DFT results

| Crystal | Space group | Case | lab value | Method | Remark | Result |
|---|---|---|---|---|---|---|
| RuSbAs | P21/c | (001) surface, 11.4 Å film | - | DFT (LDA) | - | vacuum work function 4.8 eV |
| WAs2 | C2/m | - | - | optB88-vdW | - | DOS within ~0.4 eV of E_F 0.445 states/eV per atom |
| Pd2NiAu | R-3m, No. 166 | (11-20) slab, 6.9 Å film | - | DFT (r2SCAN) | - | DOS within ~0.2 eV of E_F 0.657 states/eV per atom; spin polarisation of the electronic states near the Fermi level -41.05 %; largest local spin magnetic moment μ_spin 1.176 μB |
| PtNiAl2 | I-4m2, No. 119 | Ag_Pt center, 1 in 9 | - | TM | - | DOS within ~0.4 eV of E_F 0.250 states/eV per atom |
| YRhAu2 | P4/mmm, No. 123 | B_i[0] center, 32-atom cell | - | DFT (r2SCAN) | - | displacement d_max of the most displaced host atom 0.164 Å |
| Nb4C2SiGe | P-6m2, No. 187 | - | - | DFT-PBEsol | - | minimum optical phonon frequency ω_min at the Γ point (imaginary modes negative) 106.1 cm⁻¹ |
| CaYSe2 | R-3m, No. 166 | Cl_Se center, 1 in 14 | - | DFT-PBEsol | - | DOS within ~0.4 eV of E_F 0.369 states/eV per atom |
| Sr2Mg4SnGe3 | P-4m2, No. 115 | - | - | optB86b-vdW | - | DOS within ~0.4 eV of E_F 0.223 states/eV per atom |
| V2FeGa | Ama2, No. 40 | neutral vanadium-on-Fe antisite defect, 32-atom cell | - | hybrid DFT (HSE06) | - | DOS within ~0.4 eV of E_F 0.458 states/eV per atom |
| InSbSe2 | R-3m, No. 166 | (10-10) slab, 7.2 Å film | - | DFT-PBEsol | - | electron affinity 4.2 eV |
| K2HgSeTe | P21/m, No. 11 | Sb_Se center, 1 in 6 | - | DFT (r2SCAN) | - | net spin magnetization integrated over the cell 1 μB; largest local spin magnetic moment μ_spin 0.365 μB |
| Ti2TaFe | P4/mmm, No. 123 | Ti_Ta[0] center, 32-atom cell | - | DFT-PBEsol | - | DOS within ~0.4 eV of E_F 0.896 states/eV per atom |
| MoVPt2Se8 | P2, No. 3 | Vac_Pt[0] center (site 1 of 2), 24-atom cell | - | hybrid DFT (HSE06) | doubtful: a missing or small moment may come from starting with too little spin, or none | largest local spin magnetic moment μ_spin 0.011 μB |
| Ti2Pt2Pd | P4/mbm | Zn substituting for Pt, 1 in 12 | - | SevenNet-l3i5 (machine-learned potential) | - | ΔE_sub 0.8 eV |
| Mo4SSe5Te2 | P1, No. 1 | S_Mo[0] center (site 1 of 4), 24-atom cell, from the pure elements | - | rVV10 | doubtful: it relaxed to a cell whose proportions differ from the given one's by over 8% | formation energy 4.1 eV |
| Zr3Pt3ZnAl2 | Amm2, No. 38 | (010) slab, 18.3 Å film | - | hybrid DFT (HSE06) | - | DOS within ~0.2 eV of E_F 0.442 states/eV per atom |
| CaMgPd | - | (100)-oriented film, about 14 Å thick | - | SG4 | - | vacuum work function 3.7 eV |
| MnGe2 | I4/mcm, No. 140 | - | - | r²SCAN+rVV10 | - | E_form 0.0 eV per atom |
| Tl3SbAs2Te6 | C2/m, No. 12 | - | - | SevenNet-l3i5 (machine-learned potential) | - | E_form -0.2 eV per atom |
| La3ScO6 | Amm2, No. 38 | - | - | DFT (r2SCAN) | - | computed E_g 4.1 eV |
| As2Se3 | C2/m | - | a = 13.37, b = 3.73, c = 9.31 Å (powder, diffraction, on the paper's own axes) | r²SCAN+rVV10 | - | cell parameter a 13.69 Å; b-axis lattice constant 3.733 Å; cell length c 9.494 Å |
| ZrPdSb | Pnma | neutral Zr-on-Pd antisite, 24-atom cell, from the pure elements | - | OFR2 | doubtful: it includes the strain energy of another functional's geometry | formation energy 1.0 eV |
| TaSnSe4 | C2/m, No. 12 | two-dimensional (2D) nanosheet, 2 layers | - | DFT (r2SCAN) | doubtful | vacuum work function 5.4 eV |
| InGaS2 | Cm, No. 8 | - | - | r²SCAN+D3(BJ) | doubtful: it relaxed to a cell whose proportions differ from the given one's by over 8% | CBM effective mass 0.31 mₑ |